{"formula": "Ni2In-type MnCoGe", "xc": "DFT (PBE)", "volume [Å³ per atom]": 12}
{"formula": "CdHgSTe", "sg": "P3m1", "case": "+1% biaxial strain in the (0001) plane", "xc": "Stillinger-Weber (force field)", "volume [Å³ per atom]": 29}
{"formula": "tetragonal FeCo₃PtNi₃", "sg": "P4mm", "case": "uniaxially strained by -1% along [001]", "xc": "EAM (force field)", "volume [Å³ per atom]": 11}
{"formula": "MgGeO3", "sg": "R32", "case": "at 4 GPa", "xc": "DFT (PBE)", "volume [Å³ per atom]": 10, "experimental value": "MgGeO3 (C2/c) at ambient pressure: volume 10.88 Å³/atom (293 K, diffraction)"}
{"formula": "orthorhombic RuCo₅", "sg": "Amm2", "xc": "SevenNet-l3i5 (machine-learned potential)", "volume [Å³ per atom]": 11}
{"formula": "PbNbO3", "sg": "Pm-3m", "xc": "DFT (PBE)", "volume [Å³ per atom]": 14}
{"formula": "orthorhombic ordered WS₁.₅Te₀.₅", "sg": "Imm2", "case": "biaxially strained by +1.2% in the (010) plane", "xc": "MACE-MPA-0+D3(BJ) (machine-learned potential)", "volume [Å³ per atom]": 20}
{"formula": "tetragonal Cs₃PtF₅", "sg": "P4/mbm", "xc": "MACE-MPA-0 (machine-learned potential)", "volume [Å³ per atom]": 24}
{"formula": "orthorhombic ordered Ge₀.₅Si₀.₅O₂", "sg": "Pmn2₁", "xc": "DFT (r2SCAN)", "volume [Å³ per atom]": 9}
{"formula": "wurtzite CuCl", "sg": "P63mc", "xc": "GFN1-xTB (tight binding)", "volume [Å³ per atom]": 21, "experimental value": "volume 21.25 Å³/atom (diffraction)"}
{"formula": "B2 PdCu", "sg": "Pm-3m", "case": "at 3 GPa", "xc": "MACE-MPA-0 (machine-learned potential)", "volume [Å³ per atom]": 14, "experimental value": "PdCu (Pm-3m) at ambient pressure: volume 13.34 Å³/atom (diffraction)"}
{"formula": "Sr2TiZrO6", "sg": "P4/mcc", "xc": "DFT (PBEsol)", "volume [Å³ per atom]": 13}
{"formula": "AuIn3As2Se2", "sg": "P-4m2", "xc": "PET-OMAD-S (machine-learned potential)", "volume [Å³ per atom]": 28}
{"formula": "monoclinic Co₃NiSi₈", "sg": "C2/m", "case": "biaxially strained by -1.5% in the (100) plane", "xc": "DFT (r2SCAN)", "volume [Å³ per atom]": 12}
{"formula": "trigonal ordered W₀.₅Mo₀.₅N", "sg": "P3m1", "xc": "PET-MAD-S 1.6 (machine-learned potential)", "volume [Å³ per atom]": 12}
{"formula": "SnPbSeTe", "sg": "R3m", "xc": "DFT (LDA)", "volume [Å³ per atom]": 29}
{"formula": "cubic SnTiO₃", "sg": "Pm3̄m", "xc": "DFT (PBEsol)", "volume [Å³ per atom]": 12}
{"formula": "InAlPSb", "sg": "R3m", "case": "at 3 GPa", "xc": "MACE-MPA-0 (machine-learned potential)", "volume [Å³ per atom]": 27}
{"formula": "fluorite HfO₂", "xc": "DFT (LDA)", "volume [Å³ per atom]": 10, "experimental value": "volume 11.15 Å³/atom (diffraction)"}
{"formula": "tetragonal CuAlGeSe₄", "sg": "I4̄", "case": "biaxially strained by +1% in the (100) plane", "xc": "PET-MAD-S 1.6 (machine-learned potential)", "volume [Å³ per atom]": 24}
{"formula": "tetragonal ordered ZnS₀.₂₅Se₀.₇₅", "sg": "P4/mmm", "xc": "DFT (r2SCAN)", "volume [Å³ per atom]": 18}
{"formula": "orthorhombic Ti₂N₂ClBr", "sg": "Pmm2", "xc": "PBE+D3(BJ)", "volume [Å³ per atom]": 17}
{"formula": "wurtzite AlN", "sg": "P6₃mc", "xc": "DFT (r2SCAN)", "volume [Å³ per atom]": 10, "experimental value": "volume 10.43 Å³/atom (diffraction)"}
{"formula": "tetragonal ZnNb₂Se₆", "sg": "P4₂/mnm", "case": "P = 4 GPa", "xc": "DFT (PBE)", "volume [Å³ per atom]": 23}
{"formula": "WMoS3Se", "sg": "P3m1", "case": "-1.2% biaxial strain in the (0001) plane", "xc": "PET-OMat-S+D3(BJ) (machine-learned potential)", "volume [Å³ per atom]": 18}
{"formula": "orthorhombic HfZr₂Ni₃Al₃", "sg": "Amm2", "case": "biaxially strained by +3% in the (001) plane", "xc": "MACE-MPA-0 (machine-learned potential)", "volume [Å³ per atom]": 16}
{"formula": "tetragonal ZrH₂", "xc": "DFT (PBEsol)", "volume [Å³ per atom]": 9, "experimental value": "volume 9.13 Å³/atom (diffraction)"}
{"formula": "zinc-blende CdSe", "sg": "F-43m", "xc": "rSCAN", "volume [Å³ per atom]": 29, "experimental value": "CdSe (P63mc): volume 28.05 Å³/atom (diffraction)"}
{"formula": "tetragonal PbGeC₂", "sg": "P4̄m2", "xc": "DFT (PBE)", "volume [Å³ per atom]": 16}
{"formula": "MgZnO2", "sg": "P3m1", "xc": "PBE+D3(BJ)", "volume [Å³ per atom]": 12}
{"formula": "InAlPBi", "sg": "Pmm2", "xc": "MACE-MPA-0 (machine-learned potential)", "remark": "doubtful: it relaxed to a cell whose proportions differ from the given one's by over 8%", "volume [Å³ per atom]": 29}
{"formula": "orthorhombic ordered Ga₀.₇₅In₀.₂₅N", "sg": "Amm2", "xc": "GFN1-xTB (tight binding)", "volume [Å³ per atom]": 14}